Simulation summary

InGaP2 in Cm, +1% biaxial strain in the (001) plane
functional: PBEsol
cell parameter a: 13.39 Å
b-axis lattice constant: 4.030 Å
cell parameter along the c axis: 11.26 Å
calculated density: 4.473 g/cm3
avg. NN distance r<sub>NN</sub>: 2.408 Å
distance from indium to the closest atom in its first coordination shell: 2.515 Å

RuPdZnPb in P4mm, -1.6% biaxial strain in the (001) plane
functional: PBEsol
perpendicular strain ε<sub>⊥</sub> along the (001) normal: 2.047 %

InB<sub>6</sub>N<sub>7</sub> in #42
functional: HSE06
theoretical direct band gap: 4.626 eV

MgCu<sub>3</sub> intermetallic in #65, in the unit cell of MgAg<sub>3</sub>
functional: AM05
theoretical energy band gap: 0.00 eV

YSc4N5 in I4/m, -1% biaxial strain in the (110) plane
functional: PET-MAD-S 1.6 (machine-learned potential)
volume: 11.8 Å3/atom

Sr<sub>2</sub>TiMnO<sub>6</sub> (strontium titanium manganese oxide) in #123, ε<sub>biax</sub> = +1.6% in the (001) plane, all other strains zero
functional: SCAN
remark: not the ground state
magnetic moment per atom: 0.30 μ_B/atom

Co<sub>4</sub>GaGe<sub>3</sub> (cobalt gallium germanide) in #26
functional: PBE
volume: 13.3 Å3/atom

WMoO<sub>6</sub> (tungsten molybdenum oxide) in #63, under biaxial strain of -3% in the (001) plane
functional: PBEsol
remark: doubtful
avg. NN distance r<sub>NN</sub>: 1.792 Å
distance from molybdenum to the closest atom in its first coordination shell: 1.713 Å

Ni2AgCuAl2 in Amm2, +3.6% biaxial strain in the (001) plane
functional: PBEsol
N(E) within ~0.2 eV of E<sub>F</sub>: 0.410 states/eV per atom
energy difference ΔE with respect to the unstrained lattice: 30.48 meV atom⁻¹
average in-plane stress (tensile positive): 8.392 GPa

GeSi<sub>2</sub>N<sub>4</sub> in #6, +1% uniaxial strain parallel to [010]
functional: PBE
energy difference ΔE with respect to the unstrained lattice: 1.461 meV atom⁻¹
uniaxial tensile stress (negative in compression): 4.275 GPa

CdMnTe<sub>2</sub> (cadmium manganese telluride) in #47
functional: PW91
remark: doubtful
N(E) within ~0.4 eV of E<sub>F</sub>: 0.199 states/eV per atom

Ga<sub>3</sub>AlO<sub>6</sub> (gallium aluminum oxide) in #8, under 5 GPa pressure
functional: HSE06@PBE
theoretical direct band gap: 4.440 eV
experiment: Al0.5Ga1.5O3 (alloy, monoclinic beta, C2/m): band gap = 5.15 eV (film, XPS energy loss onset)

TaMoC2 in R-3m
functional: WC
N(E) within ~0.2 eV of E<sub>F</sub>: 0.438 states/eV per atom
mean Fermi speed: 5.886 10⁵ m/s

InAgO (indium silver oxide) in #111
functional: PBE
N(E) within ~0.4 eV of E<sub>F</sub>: 0.210 states/eV per atom

Si3CSn2 in P3m1, +1.5% biaxial strain in the (0001) plane
functional: r2SCAN
cell parameter a: 3.937 Å
cell parameter along the c axis: 9.590 Å
calculated density: 4.305 g/cm3
avg. NN distance r<sub>NN</sub>: 2.225 Å
distance from carbon to the closest atom in its first coordination shell: 1.899 Å
longest C–neighbour distance in the first coordination sphere: 1.899 Å

clinopyroxene MgGeO3 in C2/c, +2.4% uniaxial strain along [001]
functional: r2SCAN
theoretical energy band gap: 3.24 eV
experiment: unstrained MgGeO3 (Pbca): optical gap = 5.68 eV (polycrystal, 295 K, diffuse reflectance)

alpha-Si3N4 in P31c, +1.5% biaxial strain in the (0001) plane
functional: PBE
volume: 10.9 Å3/atom
experiment: unstrained Si3N4 (P31c): volume = 10.49 Å³/atom (diffraction)

rock-salt CsCl in Fm-3m, +1% uniaxial strain along [110]
functional: HSE06
theoretical direct band gap: 6.315 eV
experiment: unstrained CsCl (Pm-3m): band gap = 8.0 eV

LiLu<sub>4</sub>InS<sub>8</sub> (lithium lutetium indium sulfide) in #216
functional: LAK
theoretical direct band gap: 1.693 eV

Nb<sub>3</sub>Au intermetallic in #223
functional: TPSS
N(E) within ~0.2 eV of E<sub>F</sub>: 1.456 states/eV per atom

Cd<sub>3</sub>ZnSe<sub>4</sub> (cadmium zinc selenide) in #215
functional: PET-OMat-S (machine-learned potential)
remark: without LO-TO splitting
maximum zone-center phonon frequency (no LO-TO splitting): 178 cm^-1

Au<sub>3</sub>Cd<sub>3</sub>AlAs (gold cadmium aluminum arsenide) in #25
functional: r2SCAN+rVV10
N(E) within ~0.2 eV of E<sub>F</sub>: 0.270 states/eV per atom

ScYSi<sub>2</sub>O<sub>7</sub> in #5
functional: LDA
m<sub>e</sub>*: 1.90 mₑ

rutile NbO<sub>2</sub>
functional: PBEsol
volume: 11.7 Å3/atom
experiment: NbO2 (I41/a): volume = 11.59 Å³/atom (diffraction)